DFT results

formula	symmetry	method	V/N [Å3/atom]	experiment
PtGe (platinum monogermanide)	P6$_{3}$/mmc	r²SCAN	17.1	PtGe (Pnma): volume = 16.14 Å³/atom (diffraction)
Ti$_{8}$CN$_{3}$	P2/m	PET-OMat-S (machine-learned potential)	12.6	-
HfCoIr$_{2}$Si$_{4}$	Pm	GGA-PBE	14.6	-
MgSnO$_{2}$	P4/nmm	r²SCAN	14.9	-